Calculated properties

Task: estimate the r2SCAN0 result for trigonal In2CF2 in P-3m1.
Answer: calculated min. direct gap 1.530 eV

Q: What does hybrid DFT (HSE06) give for NaCl-type magnesium telluride (+4.5% biaxial strain parallel to (111), zero out-of-plane strain)?
A: The calculated min. direct gap is 2.153 eV.
As measured, unstrained MgTe (F-43m) has a band gap of 3.5 eV (quoted in the Experimental column of Table 1).

Task: estimate the hybrid DFT (HSE06) result for cubic Ba2AlBiO6 in Fm-3m (lattice fixed to that of Ba2ScBiO6).
Answer: calculated min. direct gap 0.309 eV

Q: What does hybrid DFT (HSE06) give for SrCO3 in Imm2?
A: The calculated min. direct gap is 6.660 eV.